Computed values

TaFeGe in P$\bar{6}$2m, substitutional Al impurity at the Ge site (Al$_{\mathrm{Ge}}$) (next to 6 Fe and 3 Ta), 11.1% Al-doped | hybrid DFT (HSE06) | spin polarization near the Fermi level: 12.31 % | maximum atom-resolved spin moment: 2.636 μ_B
RbCaCO$_3$F in P$\bar{6}$m2 | hybrid DFT (HSE06) | cell volume per atom: 15.2 Å³/atom; vs experimental value: RbCaCO3F (P-62m): volume 15.51 Å³/atom (293 K, diffraction)
GaAl$_3$AsP$_2$Bi in Cm | vdW-DF2 | cell volume per atom: 25.7 Å³/atom
ordered ZnS$_{0.25}$Se$_{0.25}$Te$_{0.5}$ in I$\bar{4}$, neutral S-on-Se antisite defect (S$_{\mathrm{Se}}$), 32-atom cell, chemical potentials of the pure elements | hybrid DFT (HSE06) (remark: doubtful: it includes the strain energy of another functional's geometry) | defect formation enthalpy ΔH$_f$: -0.08 eV